* BiAsO3 (space group P2_1/c): HSE06 formation energy from the elements -1.22 eV per atom
* beryllium rhodium iodide Be3Rh2I12 (space group P622), (10-11)-oriented surface: r²SCAN surface formation energy 0.07 J/m^2
* lanthanum tin oxide La2SnO5 (space group Pnma): r²SCAN mean atomic volume 16.4 Å³/atom
* actinium aluminum nitride AcAl2N3 (space group Cmc2_1), neutral nitrogen vacancy defect (Vac_N), under nitrogen-rich conditions: r²SCAN formation energy E_f 4.78 eV
* Bi4Si3O11(O2) (space group C2): the study of doping limits (r2SCAN, against HSE06's band edges) p-type doping limit relative to the valence band maximum 0.79 eV
* Nb3Al2C (space group P4132): r²SCAN G 124 GPa, Young's modulus (Y) 308 GPa
* barium tantalum oxide Ba3Ta4O12 (space group P4/mmm): r²SCAN bulk modulus 200 GPa
* Be2GaPN4 (space group Pmn21): a search for surface states (r2SCAN) calculated energy range of the band gap covered by surface states 0.34 eV, calculated extension of filled surface states into the gap from the valence band edge 0.17 eV, calculated extent of unoccupied surface states into the band gap 0.17 eV
* MgWO4·H2O (space group P21/c): r²SCAN mean atomic volume 11.6 Å³/atom
* B23C18N23 (space group P-6m2): HSE06 calculated band gap 0.00 eV
* yttrium iridium oxide Y5Ir2O12 (space group C2/m): r²SCAN magnetization M 0.00 Bohr magnetons per atom
* actinium rhodium germanide AcRh2Ge2 (space group P4/nmm): r²SCAN calculated density 9.87 g/cc, cohesive energy 5.31 eV per atom, density of states at the Fermi level 0.606 per eV per atom
* intermetallic RhCuGa2 (space group P2_1), (1 0 -2)-oriented surface: r2SCAN+rVV10 vacuum work function 4.70 eV
* strontium aluminum germanide SrAl2Ge2 (space group I4/mmm): r²SCAN formation energy from the elements -0.41 eV per atom
* K2NiF4-type Ca2GeO4: r2SCAN+rVV10 G 99 GPa, Young's modulus (Y) 245 GPa
* Cu2ZnSnSe4 (space group I-42m): HSE06 mean atomic volume 23.4 Å³/atom [lab value: volume = 22.93 Å³/atom (diffraction)]